DFT results

Experimentally, unstrained LuF3 (Pnma) has a static permittivity of 9.629 (along b, 295 K, polarized infrared reflectance). We ran GGA-PBEsol on LuF3 [Pm-3m] (+1.2% uniaxial strain along [001]) and found that its static dielectric constant is 6.4.